Calculated properties

crystal, symmetry, system, functional, remark, E_form [eV atom⁻¹], expt.
full-Heusler Ru₂VSi, -, -, MS2, not the ground state; doubtful: it includes the strain energy of another functional's geometry, -0.6, -
gallium(III) phosphate, I4̄, -, RPA@r²SCAN, -, -2.3, "GaPO4 (trigonal, P3121): formation enthalpy = -1413 kJ/mol"
YSiGe, P6/mmm, "SL with (m, n) = (1, 1)", HSE, -, -0.5, -
InCuPt₂, I4/mmm, -, DFT-LDA, doubtful: it includes the strain energy of another functional's geometry, -0.4, -
Cu₂Al₂Rh, P4/n, "SL with (m, n) = (2, 2)", MACE-MPA-0 (machine-learned potential), -, -0.4, -
SnZnTi₆, P4/mmm, "SL with (m, n) = (2, 2)", GGA-PBEsol, -, -0.2, -
ordered PdAl₀.₅Ga₀.₅, P4/mmm, "SL with (m, n) = (3, 3)", r²SCAN, -, -0.7, -
ZnIrMg, Amm2, -, r²SCAN, doubtful: it includes the strain energy of another functional's geometry, -0.4, -
L21 AlFeCo₂, -, -, PET-OMat-S (machine-learned potential), -, -0.4, "AlFeCo2 (alloy, Pm-3m): formation enthalpy = -90 kJ/mol (298 K, high-temperature direct synthesis calorimetry)"
RuCo₃Nb₂, R3̄m, -, RPA@r²SCAN, doubtful: it includes the strain energy of another functional's geometry, -0.1, -
Ti4Zn2ON, Amm2, 1 + 1 superlattice, SevenNet-0 (machine-learned potential), -, -1.2, -
alpha-molybdenum diboride, -, -, RPA@r²SCAN, -, -0.3, "formation enthalpy = -96.3 kJ/mol, or -0.333 eV/atom (hexagonal, 298 K)"
Hg2Ge2SeS, Pmm2, 1 + 1 superlattice, GGA-PBEsol, -, -0.1, -
Y2TaNbO8, I-4, 1 + 1 superlattice, WC, doubtful: it includes the strain energy of another functional's geometry, -3.3, -
zinc carbodiimide, R3̄m, -, DFT-LDA, -, -0.2, -
Pd₂IrFeLa₂Sb₄, P2₁/m, "SL with (m, n) = (2, 2)", r²SCAN, -, -0.8, -
InAuGeSe₂S₂, C2, "SL with (m, n) = (1, 1)", GGA-PBEsol, -, -0.3, -
RbCsBr₂Cl₄, R3̄m, "SL with (m, n) = (2, 2)", GGA-PBEsol, -, -1.2, -
ordered Ba₀.₅Sr₀.₅O₂, P1̄, "SL with (m, n) = (2, 2)", DFT-LDA, doubtful: it includes the strain energy of another functional's geometry, -2.2, -
SnCu₂STe₂, Imm2, -, GGA-PBEsol, -, -0.2, -
SnCdPb₂S₄, P2/m, -, DFT-LDA, doubtful: it includes the strain energy of another functional's geometry, -0.6, -
V2CSn MAX phase, P63/mmc, -, GGA-PBEsol, -, -0.4, -
InSb₂Se, -, freestanding sheet, mBEEF, doubtful: it includes the strain energy of another functional's geometry, -0.1, -
Au₂Li₂SeS, C2/m, "SL with (m, n) = (2, 2)", HSE, -, -0.7, -